Calculated properties

compound & symmetry & case & functional & result & measured \\
\hline
Ca$_{4}$MnO$_{5}$ & C2/m & - & PBEsol+U, on the structure from r2SCAN+U, of the electrons alone, at long wavelengths & index of refraction 2.010; optical anisotropy Δn 0.009 & - \\
TaNb$_{4}$Ge$_{3}$ & I4/mcm & - & r2SCAN & bulk modulus 194 GPa & - \\
IrAl5 & I4/mcm & - & LDA & reflectance at a wavelength of 58.4 nm from time-dependent density functional theory 4.1 %; reflectance at a wavelength of 30.4 nm from time-dependent density functional theory 0.25 %; TDDFT absorption depth at 58.4 nm 38.5 nm; TDDFT absorption depth at 30.4 nm 55.6 nm & - \\
Ti3Si2 & P4/mbm & - & r2SCAN & modulus of rigidity 112 GPa; elastic modulus 270 GPa & - \\
Ag$_{2}$CdGeTe$_{2}$S$_{2}$ & C2 & - & r2SCAN & mass density 5.51 g/cm³; decomposition energy (negative if stable) 28 meV per atom; cohesive energy 2.95 eV per atom & - \\
Zn$_{2}$HfO$_{4}$ & C2/m & - & r2SCAN0 & volume 12.6 Å³/atom & - \\
Zr$_{2}$AlN MAX phase & - & - & Meep, on r2SCAN & WGP ER (λ = 248 nm) 29.2 dB; wire-grid transmittance T at λ = 248 nm 44 % & - \\
magnesium indium telluride & I$\bar{4}$ & - & HSE06 & net magnetization 0.00 μ_B/atom & - \\
AgMg$_{2}$AlS$_{4}$ & Pmn2$_{1}$ & temperature: 300 & Boltzmann equation in the hybrid HSE06 & HSE06 lattice thermal conductivity κ$_{lat}$ at 300 K, averaged over x, y and z 3.02 W m⁻¹ K⁻¹; lattice thermal conductivity along the least conductive direction at 300 K (BTE, HSE06) 2.62 W m⁻¹ K⁻¹; lattice thermal conductivity anisotropy ratio κ$_{max}$/κ$_{min}$ at 300 K (BTE, HSE06) 1.27; HSE06-BTE average phonon linewidth normalized by frequency at 300 K 2.36 %; HSE06 BTE fraction of phonon thermal conductivity arising from intermode tunneling at 300 K 6.72 % & - \\
FeSiB & C2/m & - & r2SCAN & plasma frequency anisotropy ω$_{p}$,mid/ω$_{p}$,max along the principal axes 0.48; solar-weighted absorptance of a planar surface 52 %; T$_{vis}$ (daylight, 200 nm thick film) 0.00 %; plasmonic FOM (−Re ε/Im ε) at 555 nm 0.00; R at 555 nm 50 %; reflectance contrast between polarisations at 555 nm 10 points & - \\
SrAlGe & P$\bar{6}$m2 & - & PBEsol, harmonic & lowest non-acoustic phonon frequency at Γ using the PBEsol functional (negative values denote imaginary modes) 57 cm^-1; GGA-PBEsol frequency of the top Gamma-point phonon excluding the LO shift 356 cm^-1; PBEsol-calculated frequency of the lowest-lying cell-doubling phonon (negative for an unstable mode) -19 cm^-1; PBEsol minimum phonon frequency ω$_{min}$ (negative if imaginary, otherwise set to 0) -27 cm^-1; maximum phonon frequency (PBEsol) 356 cm^-1 & - \\
Na$_{2}$HgSiO$_{4}$ & I$\bar{4}$2m & - & r2SCAN & modulus of rigidity 28 GPa; elastic modulus 77 GPa & - \\
ilmenite cadmium titanium oxide & R$\bar{3}$ & - & r2SCANh & static dielectric constant ε$_{0}$ 19.9 & static permittivity = 20 (powder, along c, infrared reflectance) \\
lanthanum silver oxysulfide & P4/nmm & - & strained cells' stresses (r2SCAN) & P-wave modulus M as provided to AMSET 130 GPa & - \\
SrGeSe$_{2}$ & Pmc2$_{1}$ & - & derived from AMSET without the carriers' screening of phonons (r2SCAN's bands fitted to HSE06's, with spin-orbit coupling), and from the phonons' Boltzmann equation (r2SCAN) & maximum figure of merit zT under electron doping at 300 K based on the computed lattice thermal conductivity 0.0488 & - \\
wurtzite-derived Zn$_{3}$WN$_{4}$ & - & - & ensemble Monte Carlo (on r2SCAN's valleys corrected by HSE06) & electron peak velocity v$_{peak}$ 0.60 10⁷ cm/s; applied field needed to bring electrons to 90% of their highest drift velocity 1200 kV/cm; longitudinal electron mobility (∥ E, Monte Carlo) 27 cm²/(V s); ensemble-averaged electron energy at a field strength of 100 kV/cm 0.081 eV; transient electron drift velocity averaged over the initial 50 nm at 100 kV/cm 0.20 10⁷ cm/s; v$_{drift}$ (electrons, F = 100 kV/cm) 0.21 10⁷ cm/s & - \\